sphalerite-type cadmium(II) selenide, ε_biax = +3% in the (111) plane / WC / volume per atom: 29.3 Å³ per atom; vs experiment: unstrained CdSe (P63mc): volume 28.05 Å³/atom (diffraction)
AgCuIn₂Te₄ [I4̄, #82], at a pressure of 4 GPa / r²SCAN / calculated band gap: 0.66 eV
Nb₃W [Pm3̄n, #223] / PBEsol+DMFT / largest long-lived d-shell local moment in the paramagnetic state: 0.120 μ_B / largest instantaneous d-electron local moment: 1.729 μ_B / quasi-particle mass in units of the bare band mass: 1.075
TiIrGa₅ [P4/mmm, #123] / PBEsol / formation energy: -0.40 eV per atom
RbN₃ (rubidium azide) [R3̄m, #166] / PBEsol / K0: 16 GPa; vs experiment: RbN3 (I4/mcm): bulk modulus 24 GPa
BaCaAu2Bi2 [P-3m1], on the lattice of BaCaAu2Sb2 / LDA / DOS near EF (about ±0.2 eV): 0.085 states/eV per atom
AgPdSn [R3̄m, #166] / PET-OMAD-S (machine-learned potential) (remark: without LO-TO splitting) / ω_max(Γ): 213 cm⁻¹
Sc₆InN₇ [I4/mmm, #139] / PET-OMAD-S (machine-learned potential) / shear modulus (VRH average): 142.9 GPa / Hill Young's modulus EH: 344.6 GPa / elastic stiffness coefficient c11: 404.1 GPa / elastic stiffness coefficient c12: 82.53 GPa / elastic stiffness coefficient c13: 105.9 GPa / elastic stiffness coefficient c33: 361.2 GPa
LuSc₂InN [P4/mmm, #123] / PET-MAD-S 1.6 (machine-learned potential) / shear modulus (VRH average): 67.88 GPa / Hill Young's modulus EH: 164.5 GPa / elastic stiffness coefficient c11: 167.8 GPa / elastic stiffness coefficient c12: 66.30 GPa / elastic stiffness coefficient c13: 52.05 GPa / elastic stiffness coefficient c33: 179.1 GPa
HfVSi [P4/nmm, #129] / LDA (remark: doubtful: it includes the strain energy of another functional's geometry) / formation energy: -0.77 eV per atom
RbAlSi [P6̄m2, #187] / AM05 / Debye temperature from elastic constants: 316.5 K
CsKAg₂O₄ [C2, #5], ε_biax = -2% in the (001) plane / HSE06+BSE / lowest direct exciton binding energy: 2.020 eV / lowest bright exciton energy: 1.723 eV